crystal & space group & case & method & result & measured \\
\hline
C$_5$H$_{12}$O$_4$ & I-4 & - & r2SCAN+rVV10 & a-axis lattice constant 6.019 angstrom; theoretical density 1.504 g/cm3; mean distance to the closest neighbouring atom 1.072 angstrom & a = 6.087, c = 8.496 Å (15 K, diffraction) \\
MnAg$_3$Se$_4$ & I-42m & AFM, alternating (001) planes & PBEsol & a-axis lattice constant 5.919 angstrom; unit-cell edge length c 10.85 angstrom; theoretical density 6.070 g/cm3; mean distance to the closest neighbouring atom 2.383 angstrom & - \\
LaPtAlGe & Cmcm & under uniaxial strain of +2% in the [010] direction & r2SCAN & a-axis lattice constant 4.339 angstrom; unit cell dimension b 18.34 angstrom; unit-cell edge length c 4.251 angstrom; theoretical density 8.514 g/cm3; mean distance to the closest neighbouring atom 2.690 angstrom; shortest center-to-vertex distance in the Ge coordination polyhedron 2.493 angstrom & - \\
TaVSi$_2$As$_2$ & P4mm & - & r2SCAN & a-axis lattice constant 3.446 angstrom; unit-cell edge length c 7.668 angstrom; theoretical density 7.985 g/cm3; mean distance to the closest neighbouring atom 2.559 angstrom; shortest center-to-vertex distance in the V coordination polyhedron 2.544 angstrom; d$_{max}$ from V to its first coordination shell 2.695 angstrom & - \\
Cr$_4$AuGeC$_2$ & P-6m2 & - & PBEsol & a-axis lattice constant 2.877 angstrom; unit-cell edge length c 12.43 angstrom; theoretical density 9.345 g/cm3; mean distance to the closest neighbouring atom 2.124 angstrom & - \\
Sr$_2$CaLaNi$_8$ & R3m & - & r2SCAN & a-axis lattice constant 5.148 angstrom; unit-cell edge length c 25.25 angstrom; theoretical density 7.079 g/cm3; mean distance to the closest neighbouring atom 2.703 angstrom; shortest center-to-vertex distance in the Ca coordination polyhedron 2.996 angstrom; d$_{max}$ from Ca to its first coordination shell 3.125 angstrom & - \\
TaGeW$_2$Si$_2$ & Amm2 & pressure: 10 GPa & r2SCAN & a-axis lattice constant 3.311 angstrom; unit cell dimension b 4.228 angstrom; unit-cell edge length c 12.32 angstrom; theoretical density 13.05 g/cm3; mean distance to the closest neighbouring atom 2.545 angstrom; shortest center-to-vertex distance in the Ge coordination polyhedron 2.610 angstrom & - \\
Rb$_2$CrV$_4$O$_{13}$ & C2 & - & PBE+U & a-axis lattice constant 11.21 angstrom; unit cell dimension b 11.48 angstrom; unit-cell edge length c 7.929 angstrom; β (conventional cell) 135.0 deg & - \\
SnGe4Se5 & C2/m & - & PBEsol & a-axis lattice constant 13.22 angstrom; unit cell dimension b 3.983 angstrom; unit-cell edge length c 9.782 angstrom; theoretical density 5.957 g/cm3; mean distance to the closest neighbouring atom 2.757 angstrom; β (conventional cell) 119.5 deg & - \\
Mg2Si & Pnma & at 12 GPa & r2SCAN & a-axis lattice constant 6.568 angstrom; unit cell dimension b 4.000 angstrom; unit-cell edge length c 7.658 angstrom; theoretical density 2.532 g/cm3; mean distance to the closest neighbouring atom 2.572 angstrom; shortest center-to-vertex distance in the Si coordination polyhedron 2.513 angstrom & Mg2Si (Fm-3m) at ambient pressure: density = 1.94 g/cm³ (300 K) \\
U$_2$OsC$_2$ & I4/mmm & - & PBEsol & a-axis lattice constant 3.412 angstrom; unit-cell edge length c 12.35 angstrom; theoretical density 15.94 g/cm3; mean distance to the closest neighbouring atom 2.180 angstrom; shortest center-to-vertex distance in the C coordination polyhedron 2.121 angstrom; d$_{max}$ from C to its first coordination shell 2.436 angstrom & a = 3.46, c = 12.58 Å (filled MoSi2 type) \\
MgPt$_4$PdSb & P4/mmm & - & r2SCAN & a-axis lattice constant 3.963 angstrom; unit-cell edge length c 7.539 angstrom; theoretical density 14.49 g/cm3; mean distance to the closest neighbouring atom 2.711 angstrom; shortest center-to-vertex distance in the Sb coordination polyhedron 2.678 angstrom; d$_{max}$ from Sb to its first coordination shell 2.678 angstrom & - \\